Simulation summary

According to GGA-PBE, HfZrO4 in No. 59 has a volume of 11.5 Å3/atom. According to GGA-PBEsol, Ge3Si3N8 in No. 166 (+1.2% uniaxial strain along [0001]) has a volume of 9.2 Å3/atom. According to PBE+D3(BJ)-ATM, low cristobalite (SiO2) (at 3 GPa) has a volume of 12.3 Å3/atom. Measurements on SiO2 (P41212) at ambient pressure find a volume of 14.11 Å³/atom (10 K, diffraction). According to GGA-PBE, SrCuTiO4 in No. 107 has a volume of 12.0 Å3/atom.